Simulation summary

## Na2WS4 (space group I-42m)
r²SCAN results
high-frequency dielectric constant ε∞: 4.12
min. optical phonon freq.: 47 cm-1
maximum zone-center phonon frequency with LO-TO splitting: 476 cm-1
frequency ω for in-phase motion of sodium and its periodic copies: 138 cm-1

## MgRh6Sb6Yb4 (space group Im-3m, #229)
r²SCAN results
E_form: -0.9 eV atom⁻¹

## half-Heusler lithium zinc nitride, start: r²SCAN
G0W0@r2SCAN results
minimum direct gap from r²SCAN-based G₀W₀: 1.92 eV
minimum direct gap minus fundamental gap from G0W0 on top of r2SCAN: 0.00 eV
observed: band gap 1.98 eV (photoacoustic spectroscopy)

## PTeY (space group Pnma, #62)
r²SCAN results
remark: without LO-TO splitting
top zone-centre optical mode: 398 cm-1

## BiPO4 (bismuth phosphate) (space group P21/c, #14), temperature: 300
Boltzmann equation in PET-MAD, on a structure that the potential relaxed and DFT didn't results
average phonon thermal conductivity at room temperature from Boltzmann transport with an ML potential: 1.34 W m⁻¹ K⁻¹
lattice thermal conductivity along the most conductive direction at room temperature from the Boltzmann transport equation with a machine-learned potential: 1.52 W m⁻¹ K⁻¹
lowest principal lattice thermal conductivity (LTC) at room temperature from a phonon BTE calculation with a machine learning potential (MLP): 1.21 W m⁻¹ K⁻¹
κph anisotropy ratio (max/min, 300 K, MLFF + BTE): 1.25
MLIP-BTE average κ_lat at room temperature with no isotope scattering: 1.34 W m⁻¹ K⁻¹
mean relative phonon linewidth at room temperature (BTE, machine-learning potential): 4.8 %

## Hf3Ir (space group I-42m, #121)
PBEsol results
net spin moment: 0.0 μB/atom

## ScGaAl2 (space group P4/mmm)
r²SCAN results
net spin moment: 0.0 μB/atom

## IrBr3 (iridium(III) bromide) (space group R-3, #148)
r2SCAN+rVV10 results
net spin moment: 0.0 μB/atom

## LiScO2 (lithium scandate) (space group I41/amd, #141)
r²SCAN results
high-frequency dielectric constant ε∞: 3.94
min. optical phonon freq.: 149 cm-1
maximum zone-center phonon frequency with LO-TO splitting: 763 cm-1
Pekar factor 1/ε∞ − 1/ε_0: 0.211

## Ca2GaAlSi2 (space group P-6m2)
linear response in PBEsol results
electron-phonon coupling strength: 0.60

## Pb2InTaO6 (lead indium tantalate) (space group R3, #146)
a calculation of effective masses (r2SCAN on HSE06's structure, without spin-orbit coupling) results
lowest hole effective mass in any crystal direction: 1.42 mₑ
highest hole effective mass in any crystal direction: 1.99 mₑ
energy separation to the next band at the valence band maximum: 0.68 eV
minimum energy separation to the next conduction band for states near the CBM: 1.06 eV
smallest energy separation to the next band among states near the valence band maximum: 0.24 eV
magnitude of the exchange splitting of the conduction band edge: 0.00 eV

## CsLaTe3Zn (space group Cmcm, #63)
HSE06 results
calculated direct gap Eg^dir: 2.29 eV
observed: band gap 2.12 eV (orthorhombic, approximate)

## Ca5O18Ti6Zn (space group P3, #143)
HSE06 results
calculated band gap: 4.5 eV

## Ac3Ir (space group C2/m)
PBEsol with the coupling to phonons results
linear specific heat coefficient: 18.10 mJ/(mol K²)

## Cs2Pd (space group P63/mmc, #194)
r²SCAN results
atomic volume: 41 Å3/atom

## BaNi2P2 (space group I4/mmm, #139)
r²SCAN results
phonon-limited resistivity at room temperature along the most conductive direction (r2SCAN): 26.00 μΩ-cm
resistivity anisotropy ρ_max/ρ_min (r2SCAN): 2.93
Ziman resistivity ρe-ph at T = 77 K (r²SCAN): 5.50 μΩ-cm
temperature coefficient of the phonon-limited resistivity at room temperature in r2SCAN: 0.365 % per K
Drude relaxation time at room temperature (r2SCAN): 5.9 fs
ħω_p (r²SCAN): 4.97 eV

## CuGaTe2 (space group P-42c)
r2SCAN+rVV10 results
atomic volume: 27 Å3/atom

## Li4MgP2 (space group R3m, #160)
r²SCAN results
modulus of rigidity (G): 42 GPa
Young's modulus: 99 GPa

## NaOH (sodium hydroxide) (space group Cmc21, #36)
PBEsol, for one domain at 0 K results
magnitude of the longitudinal piezoelectric coefficient d33 along c: 13.7 pC/N

## B2Pt2Rb (space group I4/mmm, #139)
r²SCAN results
E_form: -0.1 eV atom⁻¹

## K2O5P2 (space group P-1, #2)
r²SCAN results
net spin moment: 0.0 μB/atom

## CdSiP2 (space group I-42d)
G0W0@r2SCAN (with r2SCAN's spin-orbit coupling added) results
calculated lowest direct G₀W₀ quasiparticle gap including SOC: 2.17 eV
calculated G0W0+SOC direct–fundamental gap difference: 0.00 eV

## RuPtBe2 (space group Fm-3m)
r²SCAN results
calculated band gap: 0.0 eV

## spinel silver molybdate
r²SCAN results
effective mass of electrons: 0.96 mₑ